Calculations on tetragonal WSi2 [I4/mmm] (-1% biaxial strain in the (001) plane) with r²SCAN yield a DOS near E_F (about ±0.2 eV) of 0.071 states/eV per atom.
In experiments on MgO (Fm-3m), the formation enthalpy is -601.7 kJ/mol (298 K, Kubaschewski thermochemical tables). With GGA-PBEsol, we obtain for h-BN-type MgO (initial space group P63/mmc) a formation enthalpy of -2.70 eV per atom.
With PBE0@PBE, we obtain for SrFCl [P4/nmm] (with the lattice vectors of BaFCl) a calculated minimum direct band gap of 7.132 eV.
Calculations on B₂NP [P-6m2] (under 3 GPa pressure) with r2SCAN+rVV10 yield an average electron effective mass of 0.11 m₀.
Calculations on Hg₃Se₂Te [Imm2] (with the lattice vectors of Cd₃Se₂Te) with GGA-PBE yield a ⟨d_NN⟩ of 2.710 angstrom and an average distance from the Hg site to its 4 nearest neighbors of 2.738 angstrom.
When unstrained AlAs (F-43m) is measured, the smallest direct gap is 3.02 eV (at room temperature). Calculations on zincblende AlAs [F-43m] (under biaxial strain of +2% in the (111) plane) with GLLB-SC yield a calculated minimum direct band gap of 2.701 eV.
Calculations on MgZnSc4O8 [F-43m] (-2.4% uniaxial strain along [001]) with GLLB-SC yield an average electron effective mass of 0.58 m₀.
With r²SCAN, we obtain for wurtzite MgS a calculated band gap of 4.14 eV.
With BLYP, we obtain for W₃CP₂ [R32] (with the lattice vectors of Ta₃CP₂) a DOS near E_F (about ±0.2 eV) of 0.513 states/eV per atom.
Calculations on TiZrSe₄ [Pmmn] with AM05 (remark: doubtful: the gap is so narrow that the bands may be crossed or inverted) yield a calculated band gap of 0.08 eV.
With GGA-PBEsol, we obtain for PtSr₂SO₆ [C2/m] (remark: doubtful) a hole eff. mass (directional harmonic avg.) of 2.898 m₀.
With GGA-PBEsol, we obtain for Al₂GaAsSb₂ [P3m1] a lowest zone-center optical phonon frequency (negative if imaginary) of 42.15 cm-1.
Calculations on a nanosheet of BiSbSeTe₂ with vdW-DF (remark: doubtful) yield an ionisation energy of 5.34 eV.
With GGA-PBE, we obtain for GaMn₃N [Pm-3m] a net spin moment of 0.59 μB/atom.
Calculations on Ti₂ZrSr₃O₉ [P-3m1] (+1.5% shear, axes [11-20] and [0001]) with HSE yield a calculated band gap of 3.71 eV.
Measurements on NbYO4 (C2/c) find a volume of 12.36 Å³/atom (diffraction). With PET-OMAD-S (machine-learned potential), we obtain for tetragonal NbYO₄ [I4₁/a] a volume of 12.1 Å^3/atom.
Calculations on IrTaS₄ [Pmn2₁] (under biaxial strain of -0.8% in the (001) plane) with PBE+D3(BJ) yield a strain energy of 1.726 meV atom⁻¹ and an average in-plane stress (tensile positive) of -1.776 GPa.
With DFT-LDA, we obtain for beta-MoHg₂O₄ [P2₁/c] a hole eff. mass (directional harmonic avg.) of 0.802 m₀.
Calculations on TaMoNbWN4 [Pmm2] (+4.5% shear strain between [100] and [010]) with r²SCAN yield a ⟨d_NN⟩ of 2.164 angstrom, a minimum first-shell distance around Nb of 2.185 angstrom and a distance from niobium to the furthest atom in its first coordination sphere of 2.269 angstrom.
Calculations on Al₃La₃N₂O₆ [Cm] ([010] axis strained uniaxially by +1.5%) with GGA-PBEsol yield an average electron effective mass of 0.46 m₀.
With MACE-MPA-0 (machine-learned potential), we obtain for SnInSc₆C₂ [Fm-3m] ([110] axis strained uniaxially by -2%) a volume of 18.3 Å^3/atom.
Calculations on WN [P6₃/mmc] with RPBE (remark: doubtful: it includes the strain energy of another functional's geometry) yield a total energy with respect to the P63mc structure of -3.35 meV atom⁻¹.
With GW (G0W0 from PBE), we obtain for ScInTe3 [P3m1] a calculated minimum direct band gap of 1.268 eV.
Calculations on ScInAlGaO6 [R3] (-2.25% biaxial strain in the (0001) plane, other dimensions held) with GGA-PBEsol yield an average electron effective mass of 0.36 m₀.
With PBE+D3(BJ), we obtain for MgCl₂ [Cmcm] a total (electronic + ionic) dielectric constant of 7.0.
Calculations on NbTaLi₂O₆ [R3] (under biaxial strain of +1.6% in the (0001) plane) with r²SCAN (remark: doubtful) yield an average electron effective mass of 1.33 m₀.
Calculations on Pb3HfZrTiO9 [P3m1] (+1% biaxial strain in the (0001) plane) with r²SCAN yield a volume of 13.9 Å^3/atom.
With GGA-PBE, we obtain for InGe [F-43m] a DOS near E_F (about ±0.2 eV) of 0.716 states/eV per atom, an average band velocity magnitude at E_F of 6.518 10⁵ m/s, a C11 of 34.97 GPa, a C12 of 37.34 GPa and a C44 of -0.01 GPa.
When SnMnNi2 (Fm-3m) is measured, the formation enthalpy is -118.8 kJ/mol (298 K, direct reaction calorimetry). Calculations on Heusler SnMnNi₂ with TPSS yield a formation enthalpy of -0.23 eV per atom.
In experiments on La2O3 (α), the formation enthalpy is -1793.3 kJ/mol (298 K). Calculations on cubic La₂O₃ with PBE+D3 (remark: doubtful: it includes the strain energy of another functional's geometry) yield a formation enthalpy of -3.39 eV per atom.
Calculations on NbTaO₅ [P1] (67% unlike-species pairs, P1 ordering) with GGA-PBE yield a formation enthalpy of -2.77 eV per atom.
Calculations on a nanosheet of MoWS₄ with GGA-PBE yield an ionisation energy of 5.73 eV.